{"compound": "CuAgC4N6", "space_group": "Amm2, orthorhombic", "system": "2:2 superlattice", "method": "M11", "calculated electronic band gap [eV]": 9.0}
{"compound": "CsNaZn2AsP", "space_group": "Pm", "system": "2 + 2 superlattice", "method": "DFT-r2SCAN", "CBM effective mass [m_0]": 0.14}
{"compound": "hafnium niobium silicide (HfNbSi)", "space_group": "Ima2, orthorhombic", "method": "DFT-PBEsol", "volume per atom [Å³ per atom]": 17}
{"compound": "ordered ZrIn0.5Ga0.5", "space_group": "Cmmm, orthorhombic", "method": "OFR2", "reflectivity R(λ = 589 nm) [%]": 48.10, "n(589 nm)": 3.142, "k at 589 nm": 2.657, "n(193 nm)": 1.355, "k at 193 nm": 2.796}
{"compound": "TaAsP", "space_group": "Cm, monoclinic", "method": "N12", "formation energy [eV atom⁻¹]": -0.7}
{"compound": "Rh-Pt compound Rh3Pt", "space_group": "I4/mmm, tetragonal", "method": "DFT-r2SCAN", "formation energy [eV atom⁻¹]": 0.0}
{"compound": "L12 CrPt3", "space_group": "Pm-3m, cubic", "method": "DFT-PBEsol", "net magnetic moment μ [μB/atom]": 0.7, "observed": "net moment = 0.63 μB/atom (from the magnetisation, on an annealed alloy)"}
{"compound": "Pd-Pt-Au-Zn compound PdPtAuZn", "space_group": "P4/mmm, tetragonal", "system": "2:2 superlattice", "method": "r2SCAN+rVV10", "DOS near E_F (about ±0.4 eV) [states/eV per atom]": 0.590}
{"compound": "RbBrF", "space_group": "I4/mmm, tetragonal", "method": "DFT-PBEsol", "directionally averaged hole effective mass (harmonic mean) [m_0]": 2.213}
{"compound": "BSi2As", "space_group": "I-42d, tetragonal", "method": "DFT-r2SCAN", "formation energy [eV atom⁻¹]": -0.1}
{"compound": "Nb-Co compound NbCo2", "space_group": "Fd-3m, cubic", "method": "DFT-HSE06", "remark": "doubtful: it includes the strain energy of another functional's geometry", "formation energy [eV atom⁻¹]": 0.4, "observed": "formation enthalpy = -13.7 kcal/mol (298 K)"}
{"compound": "Zr-Co-Rh compound Zr4CoRh", "space_group": "P4/nmm, tetragonal", "system": "2:2 superlattice", "method": "DFT-PBEsol", "DOS near E_F (about ±0.4 eV) [states/eV per atom]": 0.964, "DOS spin polarization near E_F [%]": -4.68, "maximum spin magnetic moment on a single atom [Bohr magnetons]": 0.483}
{"compound": "Y5P", "space_group": "R-3m", "method": "DFT-PBEsol", "DOS near E_F (about ±0.4 eV) [states/eV per atom]": 1.242}
{"compound": "NaCuMnTeSe", "space_group": "P3m1", "system": "2 + 2 superlattice", "method": "BEEF-vdW", "volume per atom [Å³ per atom]": 24}
{"compound": "Sc3InSe3S3", "space_group": "R3, rhombohedral", "system": "2:2 superlattice", "method": "DFT-r2SCAN", "directionally averaged hole effective mass (harmonic mean) [m_0]": 0.558}
{"compound": "Ti-Ag-Au compound Ti2AgAu", "space_group": "P2/m, monoclinic", "system": "2:2 superlattice", "method": "MACE-MPA-0 (machine-learned potential)", "volume per atom [Å³ per atom]": 17}